Computed values

* TaMnCoRh [No. 119]: DFT-LDA (remark: doubtful: it includes the strain energy of another functional's geometry) formation energy from the elements -0.21 eV atom⁻¹
* SrScS2 [No. 166]: SCAN formation energy from the elements -2.22 eV atom⁻¹
* C10H6As4O4 [Fmmm]: HSE06+D3(BJ) (remark: doubtful: it includes the strain energy of another functional's geometry) formation energy from the elements -0.06 eV atom⁻¹
* V4MnRu [P4/mmm]: SCAN (remark: doubtful: it includes the strain energy of another functional's geometry) formation energy from the elements -0.30 eV atom⁻¹
* cobalt niobate [No. 12]: DFT (r2SCAN) formation energy from the elements -2.47 eV atom⁻¹
* Lu3Si5N9O [Pbcm]: DFT (PBEsol) formation energy from the elements -1.63 eV atom⁻¹
* Be4FePb [No. 216]: DFT (PBEsol) formation energy from the elements 0.24 eV atom⁻¹
* K3ClBr2 [No. 164]: DFT-LDA formation energy from the elements -2.19 eV atom⁻¹
* RuPtNi3Al5 [P4mm]: DFT (r2SCAN) formation energy from the elements -0.78 eV atom⁻¹
* Cs3Cl2Br [P-3m1]: PBEsol+D3 formation energy from the elements -2.33 eV atom⁻¹
* Mg3ZnGe8O20 [No. 6]: DFT-LDA (remark: doubtful: it includes the strain energy of another functional's geometry) formation energy from the elements -2.16 eV atom⁻¹
* Hf4Pt4InGaSb2 [No. 82]: hybrid DFT (HSE06) formation energy from the elements -1.15 eV atom⁻¹
* MgPd5Al4 [No. 123]: DFT (PBEsol) formation energy from the elements -0.88 eV atom⁻¹
* CaAg2Se2 [P-3m1]: RPA@r2SCAN formation energy from the elements -0.97 eV atom⁻¹
* FeNiSb [No. 189]: WC (remark: not the ground state) formation energy from the elements 0.10 eV atom⁻¹
* Li2CdIn [No. 216]: DFT (r2SCAN) formation energy from the elements -0.36 eV atom⁻¹
* VZrPt2S8 [P3m1]: r2SCAN+D3(BJ) formation energy from the elements -0.95 eV atom⁻¹
* Hg4SSe3 [Pmm2]: PET-OMat-S+D3(BJ) (machine-learned potential) formation energy from the elements -0.16 eV atom⁻¹
* WFe2Ni [No. 123]: PET-OMat-S (machine-learned potential) formation energy from the elements 0.00 eV atom⁻¹
* SrRhNiBiSb [P4/nmm]: DFT-LDA (remark: doubtful: it includes the strain energy of another functional's geometry) formation energy from the elements -0.54 eV atom⁻¹
* Pb2Sn2Se3Te [No. 38]: DFT-LDA (remark: doubtful: it includes the strain energy of another functional's geometry) formation energy from the elements -0.42 eV atom⁻¹
* K3GaH2F4 [No. 12]: PET-MAD-S 1.6 (machine-learned potential) formation energy from the elements -2.13 eV atom⁻¹
* C6H6N2O2Se [No. 2]: r2SCAN+rVV10 formation energy from the elements -0.16 eV atom⁻¹
* KAgCl3 [No. 167], initial symmetry R3c: PET-OMat-S (machine-learned potential) formation energy from the elements -1.21 eV atom⁻¹
* TaIr2 [No. 181]: DFT (PBEsol) formation energy from the elements -0.38 eV atom⁻¹
* Y3MnAl3Sn2 [No. 189]: MACE-MPA-0 (machine-learned potential) formation energy from the elements -0.52 eV atom⁻¹
* GaSe [Fm-3m]: DFT (PBEsol) formation energy from the elements -0.43 eV atom⁻¹ [observed: GaSe (phase not stated): formation enthalpy = -146.4 kJ/mol (298 K)]
* NbW6Al [R-3m]: hybrid DFT (HSE06) formation energy from the elements 0.03 eV atom⁻¹
* Cu3AsSe4 [Pmn21]: DFT (PBEsol) formation energy from the elements -0.12 eV atom⁻¹ [observed: Cu3AsSe4 (I-42m): formation enthalpy = -150 kJ/mol (at 298 K, by electromotive force measurements)]
* CuInSb [No. 107]: r2SCAN+D3(BJ) formation energy from the elements 0.20 eV atom⁻¹
* C6Br4F8N2O6 [P-1]: HSE06+D3(BJ) formation energy from the elements -0.74 eV atom⁻¹
* Ba2ScAuS6 [No. 225]: DFT (PBEsol) formation energy from the elements -1.16 eV atom⁻¹